First-principles data

## Mg₂CdZnTe₄ (Pm), Pm order with 46% unlike pairs
PET-OMAD-S (machine-learned potential) results
V/N: 32.2 A^3/atom

## MoNi3 (Pmmn)
PBEsol results
V/N: 11.4 A^3/atom
lab value: volume 11.90 Å³/atom (diffraction)

## WMoO₆ (Pmm2)
HSE06@PBE results
computed energy band gap: 1.84 eV

## In₂GaAlO₆ (R3)
SevenNet-0+D3(BJ) (machine-learned potential) results
remark: without LO-TO splitting
highest phonon wavenumber at q = 0 (without LO–TO splitting): 636 1/cm

## Sr2Nd2Mn3O10 (I4/mmm)
PBE+U results
V/N: 12.5 A^3/atom

## Sr₃Si₂Sb₄ (C2/c)
PBEsol results
lowest optical-branch frequency at the BZ center (negative for an imaginary mode): 31.84 1/cm

## Sc₂OSeTe (Cm)
PBE results
remark: doubtful: the cells may differ in a second way, such as a distortion that only some of them made, so their differences needn't come from the stated change
electronic DOS in a window of about ±0.4 eV centered on the Fermi energy: 0.146 states/eV per atom

## TiTaAl₄ (Imma), -1.5% uniaxial strain along [010]
MACE-MPA-0 (machine-learned potential) results
strain energy per atom: 1.322 meV atom⁻¹
uniaxial stress (+ tensile, − compressive): -1.762 GPa

## BaTiO3 (Amm2)
LAK results
remark: doubtful: it includes the strain energy of another functional's geometry
total-energy difference E − E_C2221: 3.51 meV atom⁻¹

## ZrPCl (P-4m2), at 1 GPa
PBEsol results
length of lattice vector a: 4.422 Å
c: 6.318 Å
crystallographic density Dx: 4.239 g/cm³
average nearest-neighbour interatomic distance: 2.605 Å
minimum first-shell distance around Cl: 2.591 Å
largest Cl–ligand distance in the first coordination shell: 3.213 Å

## Pt₂ZnSn (F-43m), at 12 GPa
rev-vdW-DF2 results
lowest optical-branch frequency at the BZ center (negative for an imaginary mode): 104.1 1/cm

## PbSnCl6 (Pmma)
rVV10 results
crystallographic density Dx: 3.851 g/cm³
average nearest-neighbour interatomic distance: 2.732 Å
length of lattice vector a: 6.859 Å
lattice parameter b: 10.84 Å
c: 6.247 Å
average nearest-neighbor distance at the 6-coordinate Sn site: 2.667 Å

## InGa2AlO6 (R3)
HSE06@PBE results
computed energy band gap: 4.04 eV

## HfZr₂VO₈ (Amm2)
r2SCAN+rVV10 results
remark: doubtful: the average over energy may be far from the value at the Fermi level itself, and can even change the other way
electronic DOS in a window of about ±0.4 eV centered on the Fermi energy: 0.118 states/eV per atom

## In₄AlN₂As₃ (R3m)
PBE results
heat of formation: 0.09 eV/atom

## ZnSiO₃ (Ibam), started as C2/c
r2SCAN results
V/N: 13.9 A^3/atom
lab value: ZnSiO3 (C2/c): volume 11.05 Å³/atom (diffraction)

## ZnSnO₃ (R3m), +2.4% biaxial strain in the (0001) plane
r2SCAN+rVV10 results
computed direct gap Eg,dir: 0.506 eV
lab value: unstrained ZnSnO3 (R-3): optical gap 3.7 eV (at an unstated temperature, by optical absorption)

## In₂AlN₃ (Cmc2₁), -0.8% biaxial strain in the (100) plane
HSE06 results
computed direct gap Eg,dir: 1.972 eV

## Mg₄Ta₂Se₉ (P-3c1)
r2SCAN results
CBM effective mass: 0.37 m₀

## CdInGaSe4 (I-4), -1.5% biaxial strain in the (110) plane
GLLB-SC results
orientationally averaged effective hole mass (harmonic average): 0.356 m₀

## WCo₂Al (P4/mmm)
MACE-MPA-0 (machine-learned potential) results
compression modulus: 260 GPa

## WMoSe₄, atomically thin sheet
MACE-MPA-0 (machine-learned potential) results
remark: without LO-TO splitting
highest phonon wavenumber at q = 0 (without LO–TO splitting): 316 1/cm

## SrSi₂ (P6/mmm)
r2SCAN results
V/N: 22.9 A^3/atom
lab value: SrSi2 (P4332): volume 23.26 Å³/atom (diffraction)

## AuInSbCl (R3m), at 1.5 GPa
AM05 results
computed energy band gap: 0.00 eV